First-principles data

GW (G0W0@HSE06) predicts that BaCdS2 (space group Pmc2_1) (start: HSE06) has a computed energy gap of 3.0 eV. hybrid DFT (HSE06) predicts that CdPtTeO6 (space group P-31c) has a computed energy gap of 3.3 eV. hybrid DFT (HSE06) gives Ca4N2S (space group Pnma) a computed energy gap of 3.0 eV. HSEsol gives Cs2GeTe4 (space group P2_1/c) a computed energy gap of 1.9 eV. evGW0 gives half-Heusler TiPtGe (space group F-43m) a computed energy gap of 1.2 eV. hybrid DFT (HSE06) predicts that Cd4TeSeS2 (space group I-42m) has a computed energy gap of 1.6 eV. hybrid DFT (HSE06) predicts that trigonal YOF has a computed energy gap of 6.6 eV. Experiment gives it a band gap of 7.2 eV (powder). hybrid DFT (HSE06) predicts that half-Heusler YNiSb has a computed energy gap of 0.4 eV. hybrid DFT (HSE06) predicts that Sr2Pb2CuFeO6 (space group Pnc2) has a computed energy gap of 2.5 eV. HSE06+D3 gives TlTaS3 (space group Pnma) a computed energy gap of 0.7 eV. Measurements on it find a band gap of 0.78 eV (chain structure of edge-sharing double octahedra, powder, optical measurement). hybrid DFT (HSE06) gives Li3CuV4O12 (space group C2) a computed energy gap of 1.9 eV. hybrid DFT (HSE06) predicts that Ca4AsBr5 (space group Cmmm) has a computed energy gap of 2.8 eV.